{"formula": "Sr2Pt3Al4Si", "sg": "#115", "xc": "DFT (r2SCAN)", "ωp [eV]": 4.83, "Fermi-surface rms average of vF [×10⁵ m/s]": 6.07, "ρ0λ product [×10⁻¹⁶ Ω m²]": 13.6, "lowest plasma frequency ωp [eV]": 2.25, "largest principal plasma frequency [eV]": 5.70, "ρλ product along the best axis [×10⁻¹⁶ Ω m²]": 9.91}
{"formula": "Sc6N5", "sg": "#12", "xc": "DFT (r2SCAN)", "ωp [eV]": 3.00, "Fermi-surface rms average of vF [×10⁵ m/s]": 4.68, "ρ0λ product [×10⁻¹⁶ Ω m²]": 26.3, "lowest plasma frequency ωp [eV]": 2.86, "largest principal plasma frequency [eV]": 3.24, "ρλ product along the best axis [×10⁻¹⁶ Ω m²]": 22.4}
{"formula": "ScNi2Ga", "sg": "#225", "xc": "DFT (r2SCAN)", "ωp [eV]": 5.39, "Fermi-surface rms average of vF [×10⁵ m/s]": 5.09, "ρ0λ product [×10⁻¹⁶ Ω m²]": 8.79}
{"formula": "PdAuZn4", "sg": "C2/m", "xc": "DFT (r2SCAN)", "ωp [eV]": 7.65, "Fermi-surface rms average of vF [×10⁵ m/s]": 9.99, "ρ0λ product [×10⁻¹⁶ Ω m²]": 9.05, "lowest plasma frequency ωp [eV]": 6.77, "largest principal plasma frequency [eV]": 8.28, "ρλ product along the best axis [×10⁻¹⁶ Ω m²]": 8.08}
{"formula": "La2CoGa10", "sg": "I4/mmm", "xc": "DFT (r2SCAN)", "ωp [eV]": 3.46, "Fermi-surface rms average of vF [×10⁵ m/s]": 5.63, "ρ0λ product [×10⁻¹⁶ Ω m²]": 25.3, "lowest plasma frequency ωp [eV]": 2.47, "largest principal plasma frequency [eV]": 3.86, "ρλ product along the best axis [×10⁻¹⁶ Ω m²]": 21.0}
{"formula": "HfW2Mn9", "sg": "#166", "xc": "DFT (r2SCAN)", "ωp [eV]": 1.51, "Fermi-surface rms average of vF [×10⁵ m/s]": 1.13, "ρ0λ product [×10⁻¹⁶ Ω m²]": 26.8, "lowest plasma frequency ωp [eV]": 1.02, "largest principal plasma frequency [eV]": 1.70, "ρλ product along the best axis [×10⁻¹⁶ Ω m²]": 21.7}
{"formula": "UPd2Ge2", "sg": "#139", "xc": "DFT (r2SCAN)", "ωp [eV]": 3.25, "Fermi-surface rms average of vF [×10⁵ m/s]": 3.41, "ρ0λ product [×10⁻¹⁶ Ω m²]": 16.8, "lowest plasma frequency ωp [eV]": 3.00, "largest principal plasma frequency [eV]": 3.70, "ρλ product along the best axis [×10⁻¹⁶ Ω m²]": 13.8}
{"formula": "La2PdSn3", "sg": "Cm", "xc": "DFT (r2SCAN)", "ωp [eV]": 1.86, "Fermi-surface rms average of vF [×10⁵ m/s]": 2.67, "ρ0λ product [×10⁻¹⁶ Ω m²]": 40.4, "lowest plasma frequency ωp [eV]": 1.65, "largest principal plasma frequency [eV]": 2.07, "ρλ product along the best axis [×10⁻¹⁶ Ω m²]": 33.6}
{"formula": "Pd4CuAl", "sg": "#12", "xc": "DFT (r2SCAN)", "ωp [eV]": 6.08, "Fermi-surface rms average of vF [×10⁵ m/s]": 7.92, "ρ0λ product [×10⁻¹⁶ Ω m²]": 10.7, "lowest plasma frequency ωp [eV]": 5.60, "largest principal plasma frequency [eV]": 6.61, "ρλ product along the best axis [×10⁻¹⁶ Ω m²]": 8.99}
{"formula": "YNi2Al", "sg": "#194", "xc": "DFT (r2SCAN)", "ωp [eV]": 5.07, "Fermi-surface rms average of vF [×10⁵ m/s]": 5.47, "ρ0λ product [×10⁻¹⁶ Ω m²]": 11.1, "lowest plasma frequency ωp [eV]": 4.26, "largest principal plasma frequency [eV]": 5.44, "ρλ product along the best axis [×10⁻¹⁶ Ω m²]": 10.0}
{"formula": "Sr2Ca6Ru", "sg": "#225", "xc": "DFT (r2SCAN)", "ωp [eV]": 2.88, "Fermi-surface rms average of vF [×10⁵ m/s]": 4.18, "ρ0λ product [×10⁻¹⁶ Ω m²]": 26.0, "spin polarization of the current [%]": -23}
{"formula": "NaCu2MnBr6", "sg": "#15", "xc": "r2SCAN+U+rVV10", "ωp [eV]": 0.91, "Fermi-surface rms average of vF [×10⁵ m/s]": 1.22, "ρ0λ product [×10⁻¹⁶ Ω m²]": 81.3, "lowest plasma frequency ωp [eV]": 0.60, "largest principal plasma frequency [eV]": 1.07, "ρλ product along the best axis [×10⁻¹⁶ Ω m²]": 63.1}
{"formula": "Sr2NiPd4Sn3", "sg": "P-4m2", "xc": "DFT (r2SCAN)", "ωp [eV]": 3.56, "Fermi-surface rms average of vF [×10⁵ m/s]": 4.53, "ρ0λ product [×10⁻¹⁶ Ω m²]": 19.0, "lowest plasma frequency ωp [eV]": 2.03, "largest principal plasma frequency [eV]": 4.12, "ρλ product along the best axis [×10⁻¹⁶ Ω m²]": 14.5}
{"formula": "Rh7Ge", "sg": "#225", "xc": "DFT (r2SCAN)", "ωp [eV]": 6.49, "Fermi-surface rms average of vF [×10⁵ m/s]": 4.87, "ρ0λ product [×10⁻¹⁶ Ω m²]": 5.97}
{"formula": "Au14InGe", "sg": "#38", "xc": "DFT (r2SCAN)", "ωp [eV]": 5.56, "Fermi-surface rms average of vF [×10⁵ m/s]": 8.96, "ρ0λ product [×10⁻¹⁶ Ω m²]": 15.1, "lowest plasma frequency ωp [eV]": 5.44, "largest principal plasma frequency [eV]": 5.63, "ρλ product along the best axis [×10⁻¹⁶ Ω m²]": 14.4}
{"formula": "ScZrAu2", "sg": "#123", "xc": "DFT (r2SCAN)", "ωp [eV]": 4.17, "Fermi-surface rms average of vF [×10⁵ m/s]": 3.72, "ρ0λ product [×10⁻¹⁶ Ω m²]": 11.2, "lowest plasma frequency ωp [eV]": 3.89, "largest principal plasma frequency [eV]": 4.68, "ρλ product along the best axis [×10⁻¹⁶ Ω m²]": 9.00}
{"formula": "Nb4N5", "sg": "#87", "xc": "DFT (r2SCAN)", "ωp [eV]": 5.07, "Fermi-surface rms average of vF [×10⁵ m/s]": 7.49, "ρ0λ product [×10⁻¹⁶ Ω m²]": 15.1, "lowest plasma frequency ωp [eV]": 2.90, "largest principal plasma frequency [eV]": 7.76, "ρλ product along the best axis [×10⁻¹⁶ Ω m²]": 7.10}
{"formula": "Mg2ZnGa8", "sg": "#123", "xc": "DFT (r2SCAN)", "ωp [eV]": 8.17, "Fermi-surface rms average of vF [×10⁵ m/s]": 12.0, "ρ0λ product [×10⁻¹⁶ Ω m²]": 9.26, "lowest plasma frequency ωp [eV]": 7.63, "largest principal plasma frequency [eV]": 8.42, "ρλ product along the best axis [×10⁻¹⁶ Ω m²]": 8.78}
{"formula": "Ba2Au2Bi", "sg": "#71", "xc": "r2SCAN+rVV10", "ωp [eV]": 3.81, "Fermi-surface rms average of vF [×10⁵ m/s]": 7.04, "ρ0λ product [×10⁻¹⁶ Ω m²]": 26.0, "lowest plasma frequency ωp [eV]": 2.00, "largest principal plasma frequency [eV]": 4.88, "ρλ product along the best axis [×10⁻¹⁶ Ω m²]": 17.9}
{"formula": "AlB2-type magnesium diboride", "sg": "#191", "xc": "DFT (r2SCAN)", "ωp [eV]": 7.11, "Fermi-surface rms average of vF [×10⁵ m/s]": 9.21, "ρ0λ product [×10⁻¹⁶ Ω m²]": 9.29, "lowest plasma frequency ωp [eV]": 6.74, "largest principal plasma frequency [eV]": 7.29, "ρλ product along the best axis [×10⁻¹⁶ Ω m²]": 8.57, "lab value": "plasma energy = 6.3 eV (roughly, along c, from the spectral weight below 1.7 eV, at room temperature, by ellipsometry and reflectivity, on a single crystal)"}
{"formula": "FeRh2Pt6", "sg": "#136", "xc": "DFT (r2SCAN)", "ωp [eV]": 5.13, "Fermi-surface rms average of vF [×10⁵ m/s]": 4.22, "ρ0λ product [×10⁻¹⁶ Ω m²]": 8.83, "lowest plasma frequency ωp [eV]": 5.06, "largest principal plasma frequency [eV]": 5.27, "ρλ product along the best axis [×10⁻¹⁶ Ω m²]": 8.51}
{"formula": "C15 NpFe2", "xc": "DFT (r2SCAN)", "ωp [eV]": 2.93, "Fermi-surface rms average of vF [×10⁵ m/s]": 1.92, "ρ0λ product [×10⁻¹⁶ Ω m²]": 14.2, "spin polarization of the current [%]": 7}
{"formula": "ThCr2Si2-type SmNi2As2", "xc": "DFT (r2SCAN)", "ωp [eV]": 4.41, "Fermi-surface rms average of vF [×10⁵ m/s]": 5.95, "ρ0λ product [×10⁻¹⁶ Ω m²]": 15.4, "lowest plasma frequency ωp [eV]": 4.15, "largest principal plasma frequency [eV]": 4.88, "ρλ product along the best axis [×10⁻¹⁶ Ω m²]": 12.5}
{"formula": "MgPt2Zn2Ga2", "sg": "#166", "xc": "DFT (r2SCAN)", "ωp [eV]": 6.83, "Fermi-surface rms average of vF [×10⁵ m/s]": 11.4, "ρ0λ product [×10⁻¹⁶ Ω m²]": 12.7, "lowest plasma frequency ωp [eV]": 3.50, "largest principal plasma frequency [eV]": 7.98, "ρλ product along the best axis [×10⁻¹⁶ Ω m²]": 9.48}